[SOGGA] Ca1 Ge1 (No. 63): cell volume per atom = 23.9 Å^3/atom
[PBEsol] Au1 Ni2 W1 (No. 119): cell volume per atom = 13.1 Å^3/atom
[r²SCAN] Ba3 Se2 Te1 (No. 164): cell volume per atom = 39.0 Å^3/atom
[HISS+SOC] Bi1 Li2 Te4 Y1 (No. 10): cell volume per atom = 29.2 Å^3/atom
[vdW-DF3-opt1] Al2 As5 In3 (No. 160): cell volume per atom = 26.2 Å^3/atom
[r2SCAN+SOC] Ba1 Cu1 Ge3 (No. 107): cell volume per atom = 21.2 Å^3/atom
[HSE06] Be1 Mg3 S3 Te1 (No. 160): cell volume per atom = 22.6 Å^3/atom
[PBE0] Ga1 Li1 Nb1 Rh1 (No. 216): cell volume per atom = 14.0 Å^3/atom
[HSE06] C15 YIr2: cell volume per atom = 17.7 Å^3/atom [experimental value: volume 17.58 Å³/atom (diffraction)]
[PET-MAD-S 1.6 (machine-learned potential)] K1 Na2 O4 V1 (No. 121): cell volume per atom = 14.9 Å^3/atom
[HSE03] Al2 In3 N4 Sb1 (No. 160): cell volume per atom = 16.4 Å^3/atom
[EAM (force field)] Al3 Ni5 (No. 65), (010) biaxial strain, ε = +1%: cell volume per atom = 11.3 Å^3/atom
[HSE12s] TaMo3N4 (P-3m1): cell volume per atom = 9.9 Å^3/atom
[r²SCAN] Ge1 Si2 (No. 141), under uniaxial strain of +1% in the [100] direction: cell volume per atom = 21.0 Å^3/atom
[BEEF-vdW] As2 Cu2 Sr1 Zn1 (No. 164): cell volume per atom = 19.2 Å^3/atom
[PET-OMAD-S+D3(BJ) (machine-learned potential)] LiNbO3-type ZnSnO3 (No. 161), (11-20) biaxial strain, ε = +1%: cell volume per atom = 11.2 Å^3/atom